Q: What does DFT-PBE give for K6Si2O7 [P21/c] (+3% biaxial strain in the (100) plane)?
A: The volume is 18 Å³ per atom.
Experiment gives unstrained K6Si2O7 (P21/c) a volume of 17.05 Å³/atom (diffraction).

Task: estimate the PBEsol+D3 result for AlGa2N3 [Imm2, orthorhombic] (+2% uniaxial strain along [010]).
Answer: calculated smallest direct gap 2.425 eV
Experimentally, AlGa2N3 (alloy, P63mc) has a band gap of 4.09 eV (film, photoluminescence peak).

Task: estimate the DFT-PBEsol result for SnGeO4 [Cmmm] (+1.5% uniaxial strain along [100]).
Answer: energy relative to the unstrained cell 2.355 meV/atom and uniaxial stress, positive in tension 4.963 GPa

Task: estimate the LAK result for HfZrTi2Si8 [C222] (+2.4% shear strain between [100] and [001]).
Answer: density of states within about 0.4 eV of the Fermi level 0.307 states/eV per atom